Calculated properties

We ran PBEsol+U on BaMnWO6 [P312] (-2% uniaxial strain along [11-20]) and found that its largest local spin magnetic moment μ$_{spin}$ is 3.088 μ_B.

We ran HSE06 hybrid DFT on Mn7S3Te4 [Imm2] (on the lattice of Zn7S3Te4) and found that its largest local spin magnetic moment μ$_{spin}$ is 4.581 μ_B.

When Ba$_{2}$NiN$_{2}$ [Fmmm] is calculated with AK13, the largest local spin magnetic moment μ$_{spin}$ is 1.038 μ_B.

We ran optB88-vdW on Ba$_{2}$CuNiO$_{4}$ [C2/m] (-1% equibiaxial strain in (001)) and found that its largest local spin magnetic moment μ$_{spin}$ is 0.445 μ_B.

When Cs$_{2}$NiPdCoS$_{4}$ [C2/m] is calculated with r²SCAN0, the largest local spin magnetic moment μ$_{spin}$ is 1.168 μ_B and the ΔE$_{mix}$ vs. Fmmm Cs$_{2}$Pd$_{2}$CoS$_{4}$ and Fmmm Cs$_{2}$Ni$_{2}$CoS$_{4}$ is -14.93 meV/atom.

We ran MS1 on MnC2N2S2 [#2] and found that its largest local spin magnetic moment μ$_{spin}$ is 4.423 μ_B. When MnC2N2S2 (C2/m) is measured, the ordered moment is 4.02 μB (for Mn, 1.5 K, neutron powder diffraction).

We ran DFT-LDA on HfVSi$_{2}$O$_{7}$ [C2] and found that its largest local spin magnetic moment μ$_{spin}$ is 2.542 μ_B.

When Sr2Li2CoO2S2 [I4/mmm] (+0.75% uniaxial strain along [001]) is calculated with HSE06 hybrid DFT, the largest local spin magnetic moment μ$_{spin}$ is 2.428 μ_B.

When LiFeF$_{6}$ [R$\bar{3}$] (strained +3.6% in shear between [0001] and [11$\bar{2}$0]) is calculated with r2SCAN meta-GGA, the largest local spin magnetic moment μ$_{spin}$ is 2.386 μ_B, the strain energy per atom is 1.117 meV/atom and the τ$_{shear}$ is 0.882 GPa.

We ran r2SCAN meta-GGA on CaLa$_{2}$VO$_{6}$ [R$\bar{3}$] and found that its largest local spin magnetic moment μ$_{spin}$ is 0.828 μ_B.

When MoCl$_{3}$ [R$\bar{3}$c] is calculated with LDA+U+SOC, the largest local spin magnetic moment μ$_{spin}$ is 1.934 μ_B and the largest single-atom μ$_{orb}$ (magnitude) is 0.057 μ_B.

We ran HSE06+D3(BJ) on V$_{3}$S$_{3}$SeTe$_{2}$ [Cm] and found that its largest local spin magnetic moment μ$_{spin}$ is 1.231 μ_B.

We ran r²SCAN+D3(BJ) on SrRuTeO$_{6}$ [P312] and found that its largest local spin magnetic moment μ$_{spin}$ is 1.297 μ_B.

We ran HSE06 hybrid DFT on CuV$_{2}$O$_{6}$ [P$\bar{1}$] (+1% [001] uniaxial strain) and found that its largest local spin magnetic moment μ$_{spin}$ is 0.769 μ_B, its strain energy per atom is 0.258 meV/atom and its longitudinal stress in uniaxial tension (+) or compression (−) is 0.670 GPa. In the lab, unstrained CuV2O6 (triclinic, P-1) shows an ordered moment of 0.7 μB (for Cu, 0 K, powder neutron diffraction with NMR extrapolation).

When Ni3Zn3Si [R-3m] (on the lattice of Ni3Zn3Ga) is calculated with r²SCAN+rVV10, the largest local spin magnetic moment μ$_{spin}$ is 0.000 μ_B.

We ran r²SCAN+rVV10 on wolframite-type NiMoO4 [P2/c] (-2% biaxial strain in the (001) plane) (remark: not the ground state) and found that its largest local spin magnetic moment μ$_{spin}$ is 1.621 μ_B, its strain energy per atom is 7.860 meV/atom and its mean biaxial stress (tension positive) is -6.201 GPa. Measurements on unstrained NiMoO4 (C2/m) find an ordered moment of 1.62 μB (for Ni, 1.5 K, neutron powder diffraction).

We ran r2SCAN meta-GGA on LiRuF6 [P312] (-1.2% biaxial strain in the (0001) plane) and found that its largest local spin magnetic moment μ$_{spin}$ is 1.831 μ_B, its strain energy per atom is 0.753 meV/atom and its mean biaxial stress (tension positive) is -0.877 GPa.

We ran HISS on Ni$_{2}$TaPO$_{7}$ [Cm] (remark: not the ground state) and found that its largest local spin magnetic moment μ$_{spin}$ is 1.785 μ_B.

We ran HSE06 hybrid DFT on Na$_{2}$TiCrS$_{4}$ [P2/m] and found that its largest local spin magnetic moment μ$_{spin}$ is 3.036 μ_B.

We ran r2SCAN meta-GGA on Cu3As2O8 [P-1] (remark: not the ground state) and found that its largest local spin magnetic moment μ$_{spin}$ is 0.723 μ_B.

When MgVI$_{4}$ [R$\bar{3}$m] (+2.4% [11$\bar{2}$0] uniaxial strain) is calculated with r²SCAN+D3(BJ), the largest local spin magnetic moment μ$_{spin}$ is 2.824 μ_B, the strain energy per atom is 2.894 meV/atom and the longitudinal stress in uniaxial tension (+) or compression (−) is 1.141 GPa.

When Rb$_{2}$CrF$_{5}$ [P4/mmm] (+4.5% equibiaxial strain in (001)) is calculated with PBEsol+U, the largest local spin magnetic moment μ$_{spin}$ is 2.926 μ_B.

When AgMnInS3 [P1] (+2% biaxial strain in the (001) plane, other dimensions held) is calculated with Hartree-Fock, the largest local spin magnetic moment μ$_{spin}$ is 4.788 μ_B, the strain energy per atom is 6.988 meV/atom and the mean biaxial stress (tension positive) is 1.990 GPa.

When B-Gd$_{2}$O$_{3}$ is calculated with PBEsol+SOC, the largest local spin magnetic moment μ$_{spin}$ is 6.741 μ_B and the largest single-atom μ$_{orb}$ (magnitude) is 0.016 μ_B.

When EuBi$_{2}$O$_{4}$I [P4/mmm] is calculated with PBEsol+U+SOC, the largest local spin magnetic moment μ$_{spin}$ is 5.896 μ_B and the largest single-atom μ$_{orb}$ (magnitude) is 1.312 μ_B.

We ran r²SCAN+SOC on VSnO$_{4}$ [I4$_{1}$md] and found that its largest local spin magnetic moment μ$_{spin}$ is 1.024 μ_B and its largest single-atom μ$_{orb}$ (magnitude) is 0.019 μ_B.

When gamma-Ni$_{2}$SiO$_{4}$ is calculated with TASK, the largest local spin magnetic moment μ$_{spin}$ is 1.682 μ_B. In experiments on Ni2SiO4 (Pnma), the ordered moment is 2.03 μB (for Ni, 2 K, neutron powder diffraction).

We ran r²SCAN+D3(BJ) on Ba$_{2}$V$_{2}$Se$_{2}$OF$_{2}$ [I4/mmm] (-1.5% [100] uniaxial strain) (remark: not the ground state) and found that its largest local spin magnetic moment μ$_{spin}$ is 2.348 μ_B, its strain energy per atom is 1.788 meV/atom and its longitudinal stress in uniaxial tension (+) or compression (−) is -2.007 GPa.

We ran HISS on NbVF$_{6}$ [I4/mmm] and found that its largest local spin magnetic moment μ$_{spin}$ is 2.445 μ_B.

We ran HSE06 hybrid DFT on Sr$_{3}$MgCo$_{2}$O$_{6}$ [C2] (remark: not the ground state) and found that its largest local spin magnetic moment μ$_{spin}$ is 2.535 μ_B and its ΔE$_{mix}$ vs. P3121 SrMgO$_{2}$ and P3121 SrCoO$_{2}$ is -4.024 meV/atom.

When GeCu2O4 [Fddd] (+1% biaxial strain in the (110) plane) is calculated with DFT (PBEsol) (remark: doubtful: it relaxed to a cell whose proportions differ from the given one's by over 8%), the largest local spin magnetic moment μ$_{spin}$ is 0.557 μ_B, the strain energy per atom is 0.979 meV/atom and the mean biaxial stress (tension positive) is 1.424 GPa. Experiment gives unstrained GeCu2O4 (I41/amd) an ordered moment of 0.89 μB (for Cu, 2 K, neutron powder diffraction).

We ran TASK on CoSiO$_{3}$ [Pmma] and found that its largest local spin magnetic moment μ$_{spin}$ is 2.724 μ_B.